[DFT-HSE06] Co1 Ir1 Mo1 [No. 11] (remark: doubtful: it includes the strain energy of another functional's geometry): heat of formation = 0.13 eV/atom
[DFT-PBEsol] Ag3Cd2BiO6 [C2/m]: heat of formation = -0.69 eV/atom
[PET-MAD-S 1.6 (machine-learned potential)] CaCu4P2 [Cmmm] (remark: without LO-TO splitting): highest Γ-point phonon frequency = 327 cm-1
[GAM] MnCu4Al5 [P4/mmm], -2.25% biaxial strain in the (100) plane: DOS near EF (about ±0.2 eV) = 0.343 states/eV per atom, degree of spin polarisation around EF = -14.06 %, maximum spin magnetic moment on a single atom = 2.527 μ_B
[DFT-r2SCAN] S3 Se1 Sn1 V1 [No. 46], +1% isotropic strain within the (001) plane: magnetic moment = 0.19 Bohr magnetons per atom
[DFT-r2SCAN] Cd6 S3 Se4 Sn1 [No. 8]: atomic volume = 22.4 A^3/atom
[BEEF-vdW] Mg4Zn2Se5Te [P3m1]: orientationally averaged effective hole mass (harmonic average) = 0.511 m_0
[DFT-r2SCAN] La1 Mg1 Ni4 [No. 216], (001) plane strained biaxially by +3%, remaining dimensions unchanged: computed band-gap energy = 0.00 eV [experiment: unstrained La1 Mg1 Ni4 (F-43m): band gap = 0 eV (a metal, no gap)]
[rev-vdW-DF2] S3 Se1 Sn2 [No. 2], -3.6% isotropic strain within the (001) plane (remark: doubtful: the gap is so narrow that the bands may be inverted): effective mass of electrons = 0.33 m_0
[DFT-PBEsol] Ir6 Ni1 Ru1 [No. 65], +2.4% isotropic strain within the (001) plane: energy relative to the unstrained structure = 34.45 meV per atom, direction-averaged in-plane stress σip (positive for tension) = 16.35 GPa
[DFT-PBEsol] Mn3 Ni1 [No. 139]: heat of formation = -0.05 eV/atom
[AM05] K2 Nb1 O6 Ta1 [No. 44]: computed band-gap energy = 2.01 eV [experiment: KTa0.5Nb0.5O3 (alloy): band gap = 3.6 eV]
[DFT-HSE06] Pb4 Se2 Sn1 Te3 [No. 44]: atomic volume = 32.0 A^3/atom
[MVS] RuCo4Ni [Amm2]: magnetic moment = 1.43 Bohr magnetons per atom
[LAK] Mg1 O2 Zn1 [No. 122]: computed lowest direct band-gap energy E_dir = 2.764 eV [experiment: Mg1 O2 Zn1 (alloy, P63mc): band gap = 4.5 eV (film)]
[MACE-MPA-0 (machine-learned potential)] Au1 In1 Sn1 Te4 [No. 82]: Voigt–Reuss–Hill shear modulus = 11.01 GPa, VRH-averaged elastic modulus E = 28.69 GPa, elastic stiffness coefficient c11 = 31.66 GPa, elastic stiffness coefficient c12 = 19.29 GPa, elastic stiffness coefficient c13 = 20.52 GPa, elastic stiffness coefficient c33 = 35.45 GPa
[DFT (LDA)] C3H6CrN2O6 [No. 11], external pressure of 2 GPa: atomic volume = 8.7 A^3/atom
[DFT-PBEsol] Cu3 V1 [No. 59] (remark: without LO-TO splitting): highest Γ-point phonon frequency = 284 cm-1
[DFT-r2SCAN] YInC3N6 [Cm]: effective mass of electrons = 1.23 m_0
[DFT-PBEsol] Ir1 Se12 Y6 [No. 148] (remark: doubtful: two programs disagree under PBEsol): computed band-gap energy = 0.00 eV
[HISS] Co4Pd3Ni3 [P3m1], +2% uniaxial strain along [11-20]: magnetic moment = 1.20 Bohr magnetons per atom
[SOGGA] Re1 S7 Te1 W3 [No. 156] (remark: doubtful: it includes the strain energy of another functional's geometry): heat of formation = -0.63 eV/atom
[LAK] potassium tetrahydridozincate [No. 139]: atomic volume = 14.4 A^3/atom
[PET-MAD-S 1.6 (machine-learned potential)] N2 Sn3 Zn1 [No. 194]: lowest zone-centre optic mode frequency (negative when imaginary) = -167.1 cm-1
[DFT-PBEsol] AlB2-type chromium diboride: unit-cell parameter a = 2.956 Å, theoretical density = 5.511 g/cm3, mean distance to the closest neighbouring atom = 1.888 Å, d_min(B–first shell) = 1.707 Å, longest B–X distance (X = first-shell neighbor) = 1.707 Å [experiment: a = 2.969 Å (hexagonal), density = 5.2 g/cm³ (theoretical density)]
[DFT-r2SCAN] Fe1 P2 Pd1 Sr1 [No. 22]: DOS near EF (about ±0.4 eV) = 0.454 states/eV per atom, maximum spin magnetic moment on a single atom = 2.539 μ_B
[DFT-HSE06] wolframite-type indium niobate, +1.5% strain applied along the [010] axis: computed band-gap energy = 4.80 eV
[PET-OMat-S (machine-learned potential)] Ca1 Mn1 P2 Ti1 [No. 119] (remark: doubtful: it relaxed to a cell whose proportions differ from the given one's by over 8%): elastic stiffness coefficient c44 = 37.73 GPa, polycrystalline Poisson's ratio ν (Hill average) = 0.252, polycrystalline longitudinal sound velocity = 5.310 km/s, transverse elastic wave velocity in the polycrystal = 3.056 km/s, θD^el = 388.9 K
[r2SCAN+SOC] Al3 Ru2 [No. 139], external pressure of 5 GPa: DOS near EF (about ±0.2 eV) = 0.230 states/eV per atom
[DFT-PBEsol] Hg1 Mg2 S2 Se1 [No. 160]: orientationally averaged effective hole mass (harmonic average) = 0.262 m_0
[DFT-PBEsol] Co1 Ni2 Pt3 Si3 [No. 44]: DOS near EF (about ±0.2 eV) = 0.695 states/eV per atom
[SevenNet-0 (machine-learned potential)] Ba1 Ga1 Pd1 [No. 14] (remark: without LO-TO splitting): highest Γ-point phonon frequency = 215 cm-1